When tin dissolved at low concentration in trigonal Hf3N4Sc2 (space group P-3m1, trigonal) is calculated with r²SCAN, the solution energy of Sn is 2.15 eV, the solution energy of Sn referenced to its chemical potential at saturation is 3.10 eV and the misfit volume of Sn is 1.4 Å^3.
When CaNi4O8 (space group R-3m) is calculated with r²SCAN, the Wulff shape elongation is 1, the equilibrium crystal shape (ECS) flatness is 1.178, the mean surface energy of the equilibrium morphology is 0.97 J/m² and the formation energy of a 5 nm nanoparticle is -1.288 eV/atom.
We ran r²SCAN on rhombohedral NiPt3 (space group R-3m, rhombohedral) and found that its ρ is 18.54 g/cc, its E_hull (compound itself excluded from the hull) is 3 meV per atom, its cohesion energy is 5.52 eV/atom and its DOS(EF) is 0.77 per eV per atom.
We ran r²SCAN on tetragonal Co2InY2 (space group P4/mbm, tetragonal) and found that its ρ is 6.62 g/cc, its cohesion energy is 4.27 eV/atom and its DOS(EF) is 0.72 per eV per atom.
When K2UF6 (space group P-62m) is calculated with HSE06, the calculated bandgap energy is 3.6 eV.
When Ca2AgZn3 (space group Cm) is calculated with r²SCAN+rVV10, the magnetic moment is 0.0 Bohr magnetons per atom.
We ran r²SCAN on a (10-11)-oriented surface of hexagonal PdScZn (space group P-62m, hexagonal) and found that its specific surface energy is 1.4 J/m².
We ran r²SCAN on tetragonal FePd4 (space group P4/mmm, tetragonal) and found that its heat of formation is -0.1 eV/atom.
We ran HSE06 on rhombohedral GaSiTe (space group R-3m, rhombohedral) and found that its calculated bandgap energy is 1.2 eV.
When orthorhombic Ga2SrTe4 (space group Cccm, orthorhombic) (start: r²SCAN) is calculated with GW (G0W0 from r²SCAN), the calculated bandgap energy is 1.5 eV. Measurements on Ga2SrTe4 (I4/mcm) find a band gap of 0.93 eV (powder, 295 K, diffuse reflectance).
When tetragonal HgMgSe4Zn2 (space group I-42m, tetragonal) is calculated with r²SCAN+rVV10, the ρ is 5.62 g/cc, the E_hull (compound itself excluded from the hull) is 29 meV per atom and the cohesion energy is 2.91 eV/atom.
When triclinic BiNbO8Zr2 (space group P-1, triclinic) is calculated with G0W0 with spin-orbit coupling, the calculated bandgap energy is 4.2 eV.
We ran band alignment in G0W0 (on r²SCAN's bands) on a (100)-oriented surface of monoclinic AlF4K (space group P2_1/m, monoclinic) (remark: about 1.2 eV more on a face of like energy) and found that its G0W0 ionization potential is 10.25 eV and its electron affinity χ of the lowest-energy surface from G_0W_0 is -2.17 eV.
We ran r²SCAN, against HSE06's band edges on the point defect Zn_{i} in alpha-GeO3Sr and found that its donor ionisation energy (EC − ED) is 1.38 eV and its energy separation between the deepest defect level and the nearest band edge is 1.38 eV.
When tetragonal CdF4In2 (space group I4/mmm, tetragonal) is calculated with DD-RSH-CAM with spin-orbit coupling, the calculated bandgap energy is 1.3 eV.
We ran HSE06 on jeppeite (K2Ti6O13) (space group C2/m) and found that its calculated Eg^dir is 4.57 eV. Measurements on K2Ti6O13 (C2/m) find a band gap of 3.5 eV (powder).
When cubic N2O4 is calculated with r²SCAN+rVV10, the bulk elastic modulus is 14 GPa. In experiments on N2O4 (ionic nitrosonium nitrate, orthorhombic, Pna21), the bulk modulus is 45.2 GPa (298 K, Birch-Murnaghan fit, extrapolated to zero pressure, X-ray diffraction compression).
We ran r²SCAN on a (111)-oriented surface of orthorhombic As4K2Zn5 (space group Cmcm, orthorhombic) and found that its specific surface energy is 0.5 J/m².
When tetragonal GeNbSc (space group P4/nmm, tetragonal) is calculated with r²SCAN, the minimum anti-site pair energy is 1.12 eV.
We ran r²SCAN, against HSE06's band edges on the point defect Mo_{P} in black P2Zn and found that its donor ionisation energy (EC − ED) is 0.88 eV, its acceptor ionization energy is 1.21 eV and its energy separation between the deepest defect level and the nearest band edge is 0.57 eV.
When cubic Al5Hf2Ni3 (space group Fm-3m, cubic) is calculated with r²SCAN, the volume is 15 Å^3/atom.
When monoclinic CClY (space group C2/m, monoclinic) is calculated with rev-vdW-DF2, the magnetic moment is 0.0 Bohr magnetons per atom.
When monoclinic Br6Na3Tl (space group P2_1/c, monoclinic) is calculated with r²SCAN+rVV10, the calculated bandgap energy is 2.0 eV.
When a (110)-oriented surface of orthorhombic FeNd3O6 (space group Cmc2_1, orthorhombic) is calculated with HSE06, as a correction to r²SCAN (remark: 4f levels left out), the EA (HSE06) is 1.31 eV and the E_vac − E_VBM (HSE06) is 5.59 eV.